First-principles data

V6Mo [R-3], (40-41) surface by r2SCAN → surface energy per unit area 2.93 J/m2
L21 TbCu2In by r2SCAN+rVV10 → mean atomic volume 17.6 Å^3/atom [measured: volume = 18.10 Å³/atom (diffraction)]
Sc5Re2C7 [Cmmm, no. 65] by the bands' velocities (r2SCAN, with PBEsol's spin-orbit correction) → plasma frequency (r2SCAN, with any SOC correction) 2.91 eV
Cd2P2Se6 [R-3] by HSE06+D3 → frequency of the highest optical mode at Γ calculated with the HSE06 hybrid functional, neglecting LO–TO splitting 493 cm⁻¹, HSE06-calculated ratio of the strongest infrared line's strength to the summed strength of all lines 58 %, IR intensity of the strongest mode (HSE06) 495 km/mol per formula unit, volume-normalised total infrared band strength at the HSE06 level 7.26 km/mol per Å³, strongest IR-active phonon frequency from the HSE06 hybrid functional 453 cm⁻¹
Mg2ZnS3 [Cmc21], temperature: 600, bands: hse06, carriers: holes, doping: 19 by phonons at Γ and the response to a field (r2SCAN+rVV10) → static dielectric constant used in AMSET 6.9, effective polar phonon energy 49 meV
filled beta-manganese Mo3Co2N by r2SCAN → shear modulus G 97 GPa, Young's modulus 262 GPa
Sc2Ni2Zn [P4/m, no. 83], (201) slab, no spin by r2SCAN → WF 3.66 eV
Ba3Ag2 [R-3, no. 148] by G0W0@r2SCAN → excited-electron lifetime at 2 eV from one-shot GW 2.0 fs, G₀W₀ IMFP for 2 eV electrons 0.5 nm, G₀W₀ IMFP for 5 eV electrons 0.189 nm, τ_h at 2 eV (G₀W₀) 3.6 fs, inelastic mean free path (IMFP) of 2 eV holes from G₀W₀ 0.6 nm
Mn4C [Pm-3m, no. 221] by r2SCAN → E_form -0.08 eV/atom
MgCdSe2 [P-4m2], (001) surface by r2SCAN+rVV10 → surface energy per unit area 0.63 J/m2
MgZnS2 [P-4m2] by r2SCAN+rVV10 → lowest optical phonon frequency at Γ 106 cm⁻¹, highest Γ-point phonon frequency including LO–TO splitting 428 cm⁻¹, average frequency of the IR-active modes 299 cm⁻¹
ScWO4 [P2/c] by r2SCAN+U → maximum on-site magnetic moment 0.40 μB, J_s 0.00 T, energy of the lowest non-ferromagnetic order relative to the ferromagnetic state -10 meV per magnetic atom